Crystal  Symmetry  System  Theory  Remark  Result  expt.
Re7Ni9  I4/mmm, tetragonal  -  r2SCAN  -  shear modulus 113 GPa; Young's modulus 299 GPa  -
Ag3Hg  P6_3/mmc, hexagonal  -  r2SCAN  -  net moment 0.0 μB per atom  -
Tm3Rh4Cd  R-3m  (01-18) surface  r2SCAN  -  surface energy 1.6 J/m²  -
In2CS  I-42d, tetragonal  -  r2SCAN  -  density 5.48 g/cm³; energy above competing phases 359 meV/atom; cohesive energy 3.84 eV/atom  -
NaTaO3  R-3c, rhombohedral  (01-18) face  r2SCAN  -  surface energy 1.2 J/m²  -
Sc5GeSe5  C2/m, monoclinic  -  r2SCAN  -  resistivity at 300 K of a square wire 8 nm wide in r2SCAN, with any correction for spin-orbit coupling 46.5 μΩ cm; Drude lifetime of the electrons at 300 K in r2SCAN, with any correction for spin-orbit coupling 21.7 fs; phonon-limited resistivity at 77 K by Ziman's formula in r2SCAN, with any correction for spin-orbit coupling 3.25 μΩ cm; plasma energy in r2SCAN, with any correction for spin-orbit coupling 2.82 eV; rise of the phonon-limited resistivity with temperature at 300 K in r2SCAN, with any correction for spin-orbit coupling 0.382 % per K; ratio of the highest to the lowest resistivity by direction 1.27  -
Ba2GeTe2S2  P21/m  (011) surface  r2SCAN+rVV10  -  surface energy 0.4 J/m²  -
Y3Ga3Si  Imm2  -  r2SCAN  -  root-mean-square Fermi velocity 4.48 10⁵ m/s; plasma frequency along a 3.87 eV; plasma frequency along b 2.91 eV; plasma frequency along c 2.74 eV  -
In3GaTe4  I-42m, tetragonal  -  r2SCAN  -  volume 32 Å³ per atom  -
YInS3  Cmc2_1, orthorhombic  (010) face  r2SCAN+rVV10  -  ionization potential 6.9 eV  -
HgCdS2  P3m1  -  r2SCAN+rVV10  -  shear modulus 14 GPa; Young's modulus 40 GPa  -
Al2Si4O10(O2)  P-1, triclinic  -  r2SCAN+rVV10  -  net moment 0.0 μB per atom  -
ScAlO3 perovskite  -  -  HSE06, on the structure from r2SCAN  -  electronic permittivity in HSE06 3.88  -
Zn(N3)2  C2, monoclinic  -  r2SCAN with independent particles and HSE06's gap, where absorption reaches 1 per μm  by direct transitions alone, 0.26 eV above the indirect gap  photon energy at which absorption reaches 1 per μm 5.25 eV  -
YMg3Ga2  P6/mmm, hexagonal  -  r2SCAN  -  energy of formation -0.2 eV per atom  -
MgGaO(BO3)  Pnma  -  perturbation theory (r2SCAN)  -  electronic permittivity, as AMSET was given it 3.2  -
stannite Cu2ZnGeTe4  -  temperature: 300  r2SCAN+rVV10  -  share of the heat-carrying phonons' scattering that is by four-phonon collisions at 300 K by the Boltzmann equation in r2SCAN 17.4 %; free path beyond which half of the heat is carried at 300 K by the Boltzmann equation in r2SCAN 142.5 nm  -
CdZnTeSe  R3m, rhombohedral  (11-20) face  r2SCAN  -  ionization potential 5.7 eV  -
YbHg2  P6/mmm  -  OFR2  -  volume 24 Å³ per atom  YbHg2 (P-3m1): volume 24.45 Å³/atom (diffraction)
In2GeS4  C2/m  -  HSE06  -  complexity factor of the electrons in HSE06 2.9; electron mass in HSE06, in the lightest direction 0.18 mₑ; electron mass in HSE06, in the heaviest direction 0.43 mₑ; least vertical distance from the electrons' band to the next, near its edge, in HSE06 0.97 eV; assured complexity factor of the electrons in HSE06 2.8; assured density-of-states mass of the electrons in HSE06 0.53 mₑ  -
CuMg2GaS4  I-42m, tetragonal  -  r2SCAN+rVV10  -  energy of formation -1.2 eV per atom  -
Ba3Sn2O7  I4/mmm  -  r2SCAN  -  volume 15 Å³ per atom  -
half-Heusler ThNiSn  -  -  r2SCAN+rVV10  -  lattice thermal conductivity in its best direction at 300 K by the Boltzmann equation in r2SCAN 7.04 W/(m K)  -
Ca3NbO6  Cmc2_1, orthorhombic  -  HSE06, on the structure from r2SCAN  -  electronic permittivity 5.73  -